Computed values

With MACE-MPA-0 (machine-learned potential), we obtain for Ga2Al3Se8 (C2/m) a cell volume per atom of 22.8 Å³ per atom. With r2SCAN, we obtain for WNiIrRh (I-4m2) (remark: without LO-TO splitting) a top zone-centre optical mode of 232 cm-1. Calculations on K2PtSe2 (Immm) (+1.5% shear deformation between [100] and [010]) with PBEsol (remark: without LO-TO splitting) yield a top zone-centre optical mode of 220 cm-1. Calculations on Pd3Si2 (R-3m) (+2.4% biaxial strain in the (0001) plane) with PBEsol yield a cell volume per atom of 14.5 Å³ per atom. With r2SCAN, we obtain for cadmium cyanamide (CdCN2) (R-3m) a cell volume per atom of 13.3 Å³ per atom. As measured, it has a volume of 13.10 Å³/atom (diffraction). With PBEsol, we obtain for AuZn2AlTe4 (I-42m) (on the lattice of AgZn2AlTe4) (remark: without LO-TO splitting) a top zone-centre optical mode of 305 cm-1. With r2SCAN, we obtain for In3P2As (Imm2) a m_e* of 0.05 m₀. Calculations on Rh2Cu3Al3 (P-62m) with PBEsol yield a bulk modulus K of 158 GPa. With HSE12, we obtain for BaSi2 (P4332) a computed E_gap of 0.52 eV. As measured, BaSi2 (orthorhombic BaSi2 type, Pnma) has a band gap of 1.3 eV (300 K, indirect). With r2SCAN, we obtain for ordered In0.2Ga0.8P0.2Sb0.8 (R3m) a unit-cell edge length a of 4.306 Å, a unit-cell edge length c of 52.94 Å, a D_calc of 5.344 g/cc and a mean distance to the closest neighbouring atom of 2.615 Å. Calculations on zirconium orthosilicate (ZrSiO4) (I-4m2) with HSE06 yield a computed E_gap of 4.92 eV. In experiments on ZrSiO4 (amorphous), the band gap is 6.0 eV. With HSE06, we obtain for Ti4TaCo3 (P4/mmm) (+1.6% uniaxial strain along [110]) a minimum optical phonon frequency ω_min at the Γ point (imaginary modes negative) of 68.48 cm-1. With MS1, we obtain for Na2NiBr5 (I4mm) a cell volume per atom of 29.6 Å³ per atom. Calculations on InSnBr3 (C2/m) with PBEsol yield a polycrystalline shear wave velocity of 1.075 km/s and a Debye temperature Θ_D from the average sound velocity of 110.4 K. Calculations on WTiSiGe3 (C2) with HSE06 yield a cell volume per atom of 15.0 Å³ per atom. With MN15-L, we obtain for Cs2NaRhF6 (Fm-3m) (+4.5% biaxial strain in (001), no Poisson relaxation) a computed direct gap E_g,dir of 2.654 eV.